DFT results

[DFT (PBEsol)] PbSnHf4As6 in #121, biaxially strained by +0.8% in the (100) plane: lattice constant c = 16.50 Å, density = 10.19 g/cm³, mean distance to the nearest neighbour = 2.758 Å, shortest distance from Sn to its first shell of neighbours = 2.697 Å, longest distance from Sn to its first shell of neighbours = 3.006 Å, strain normal to the (100) plane = -0.268 %
[DFT (r2SCAN)] Ga5N3As2 in #160, biaxially strained by +2% in the (10-10) plane: lattice constant c = 44.64 Å, density = 5.653 g/cm³, mean distance to the nearest neighbour = 2.082 Å, shortest distance from N to its first shell of neighbours = 1.950 Å, longest distance from N to its first shell of neighbours = 2.129 Å, strain normal to the (10-10) plane = -1.320 %
[DFT (PBEsol)] AuGe in P63/mmc (remark: doubtful): lattice constant c = 5.541 Å
[DFT (r2SCAN)] RhAgSe2 in #166 (remark: doubtful): lattice constant c = 19.90 Å
[DFT (r2SCAN)] RuMoVTa in #99, biaxially strained by +1% in the (100) plane: lattice constant c = 6.289 Å, density = 11.67 g/cm³, mean distance to the nearest neighbour = 2.674 Å, shortest distance from V to its first shell of neighbours = 2.635 Å, longest distance from V to its first shell of neighbours = 2.708 Å, strain normal to the (100) plane = -0.622 %
[hybrid DFT (HSE06)] FeInF6 in #2, ε_[11-20] = -1%, uniaxial: lattice constant c = 5.611 Å, density = 3.989 g/cm³, mean distance to the nearest neighbour = 1.950 Å, shortest distance from F to its first shell of neighbours = 1.931 Å, longest distance from F to its first shell of neighbours = 2.076 Å
[DFT (r2SCAN)] KNO3 in R3m (remark: doubtful): lattice constant c = 8.693 Å; vs experimental value: a = 5.433, c = 8.825 Å (123 K, diffraction)
[DFT (r2SCAN)] tetragonal BaO2 in I4/mmm, -3% uniaxial strain along [100] (remark: doubtful: two programs disagree under PBEsol): lattice constant c = 6.881 Å; vs experimental value: unstrained BaO2 (I4/mmm): a = 3.811, c = 6.822 Å (diffraction)
[DFT (r2SCAN)] Ta2NbRu in P4/mmm, -2.25% biaxial strain in the (100) plane: lattice constant c = 3.137 Å, density = 14.17 g/cm³, mean distance to the nearest neighbour = 2.723 Å, shortest distance from Ru to its first shell of neighbours = 2.723 Å, longest distance from Ru to its first shell of neighbours = 2.811 Å, strain normal to the (100) plane = 2.391 %
[DFT (r2SCAN)] WNbSiC3 in #156, biaxially strained by -1.6% in the (10-10) plane: lattice constant c = 8.335 Å, density = 7.761 g/cm³, mean distance to the nearest neighbour = 1.960 Å, shortest distance from Nb to its first shell of neighbours = 2.040 Å, longest distance from Nb to its first shell of neighbours = 2.067 Å, strain normal to the (10-10) plane = 1.200 %
[HSE06+D3] VF5 in P4/n (remark: doubtful: two programs disagree under rVV10): lattice constant c = 4.648 Å, shortest distance from F to its first shell of neighbours = 1.688 Å
[DFT (r2SCAN)] SnSi3 in #115, ε_[100] = -3%, uniaxial: lattice constant c = 5.814 Å, density = 3.669 g/cm³, mean distance to the nearest neighbour = 2.417 Å, shortest distance from Si to its first shell of neighbours = 2.366 Å, longest distance from Si to its first shell of neighbours = 2.558 Å, mean transverse strain = 0.613 %
[DFT (r2SCAN)] β-MoGe2, ε_[100] = -3.6%, uniaxial: lattice constant c = 8.249 Å, density = 9.052 g/cm³, mean distance to the nearest neighbour = 2.668 Å, shortest distance from Ge to its first shell of neighbours = 2.666 Å, longest distance from Ge to its first shell of neighbours = 2.792 Å, mean transverse strain = 0.861 %; vs experimental value: unstrained MoGe2 (β, I4/mmm): a = 3.313, c = 8.195 Å (X-ray diffraction); unstrained MoGe2 (β, MoSi2 type, I4/mmm): density = 8.91 g/cm³ (calculated from X-ray cell)
[DFT (r2SCAN)] Al5AsSb4 in #119 (remark: doubtful: two programs disagree under PBEsol): lattice constant c = 30.36 Å
[DFT (r2SCAN)] PbTi2O5 in Pmmn, at 1.5 GPa (remark: doubtful: two programs disagree under PBEsol): lattice constant c = 4.735 Å
[DFT (r2SCAN)] CdZnBr4 in #17 (remark: doubtful: two programs disagree under PBEsol): lattice constant c = 5.877 Å